DFT results

Crystal  Symmetry  Theory  Lattice constant a [Å]  lab value
L12 YPd₃  Pm-3m, cubic  r2SCANh  4.088  a = 4.061 Å (diffraction)
cubic scandium(III) fluoride  -  B3LYP  4.054  a = 4.011 Å (ReO3 type, 298 K)